AgInSe$_2$ [R$\bar{3}$m], +1.5% uniaxial deformation along [1$\bar{1}$00]
functional: PET-OMAD-S (machine-learned potential)
average volume per atom: 22 Å3/atom
experiment: unstrained AgInSe2 (I-42d): volume 27.27 Å³/atom (diffraction)

NaLaSn2O6 [R3]
functional: SCAN+rVV10
average volume per atom: 13 Å3/atom

In$_2$NP [P3m1], (0001) in-plane biaxial strain of +0.75%
functional: HSEsol
average volume per atom: 20 Å3/atom

AtH$_2$Na$_3$ [I4/mmm], (001) in-plane biaxial strain of +2%
functional: DFT-PBEsol
average volume per atom: 21 Å3/atom

SrRuCuSi2 [I-4m2]
functional: PET-OMat-S (machine-learned potential)
average volume per atom: 18 Å3/atom

CNORb [R3m]
functional: DFT-PBEsol
average volume per atom: 23 Å3/atom

Al$_2$GaN$_3$ [P3m1], under 3 GPa
functional: PET-OMAD-S (machine-learned potential)
average volume per atom: 11 Å3/atom

Br$_6$LiRbTe [P312]
functional: PBEsol+D3
remark: doubtful: it relaxed to a cell whose proportions differ from the given one's by over 8%
average volume per atom: 33 Å3/atom

tetrataenite (FeNi), +3% uniaxial deformation along [100]
functional: DFT (r2SCAN)
average volume per atom: 11 Å3/atom
experiment: unstrained FeNi (P4/mmm): volume 11.49 Å³/atom (diffraction)

defect chalcopyrite Ga$_2$Te$_4$Zn
functional: DFT-PBEsol
average volume per atom: 30 Å3/atom

Be$_3$S$_2$Se$_4$Zn$_3$ [Cm]
functional: DFT-PBEsol
average volume per atom: 19 Å3/atom

Ag$_2$AuF$_6$Na$_3$ [C2/m]
functional: DFT-PBEsol
average volume per atom: 15 Å3/atom